First-principles data

| compound | space group | system | experiment | functional | result |
|---|---|---|---|---|---|
| Ba2BeN2 | I4/mmm | +1.5% uniaxial strain along [100], other dimensions held | - | HSE06 | computed minimum direct band gap 1.644 eV |
| Al2SSe2 | Cm | - | - | LDA | computed minimum direct band gap 1.057 eV |
| Rb2SrCdCl6 | Fm-3m | - | - | PBEsol | computed minimum direct band gap 4.179 eV |
| InGaS3 | Cmc21 | -1% uniaxial deformation along [100] | unstrained InGaS3 (P61): band gap = 2.73 eV (imaging spectroscopic ellipsometry) | PBE0-1/3 | computed minimum direct band gap 4.267 eV |
| SrCu2Te2 | I4/mmm | uniaxial strain ∥ [100]: +2.4%, transverse dimensions constant | - | HSE12s+SOC | computed minimum direct band gap 1.284 eV; strain energy E_s 4.085 meV atom⁻¹; uniaxial stress (+ tensile, − compressive) 2.147 GPa |
| ordered AgGaTe0.5Se1.5 | C2 | - | - | rSCAN | computed minimum direct band gap 0.747 eV |
| Ga3AlN4 | R3m | +1.6% uniaxial strain along [11-20] | Ga3AlN4 (alloy, P63mc): band gap = 3.95 eV (film, 106 nm, 300 K, spectroscopic ellipsometry) | HSE06 | computed minimum direct band gap 3.340 eV; strain energy E_s 2.656 meV atom⁻¹; uniaxial stress (+ tensile, − compressive) 4.745 GPa |
| half-Heusler TiIrSb | - | uniaxial strain ∥ [110]: +2.4%, transverse dimensions constant | unstrained TiIrSb (F-43m): smallest direct gap = 2.4 eV (powder, diffuse reflectance) | DD-RSH-CAM | computed minimum direct band gap 2.238 eV |
| B2PSb | Pmc21 | - | - | SCAN | computed minimum direct band gap 0.773 eV |
| vanadyl phosphate | P4/nmm | - | - | r2SCAN | computed minimum direct band gap 2.079 eV |
| 33R-SiC | R3m | -0.5% biaxial strain in the (11-20) plane | unstrained SiC (3C, F-43m): smallest direct gap = 6.0 eV (298 K) | r2SCAN | computed minimum direct band gap 3.531 eV |
| Ba5Sb2OTe | P4/mmm | on the lattice of Ba5Sb2OSe | - | r2SCAN | computed minimum direct band gap 0.836 eV |
| ordered In0.4Al0.6N | R-3m | external pressure of 7.5 GPa | - | TASK | computed minimum direct band gap 3.787 eV |
| AgBiOTe | P4/nmm | - | - | HSE06 | computed minimum direct band gap 0.939 eV |
| KPN2 | Fd-3m | at the lattice parameters of RbPN2 | - | HSE06 | computed minimum direct band gap 3.767 eV |
| Ba3BeN2O | P4/mmm | - | - | HSE06 | computed minimum direct band gap 1.455 eV |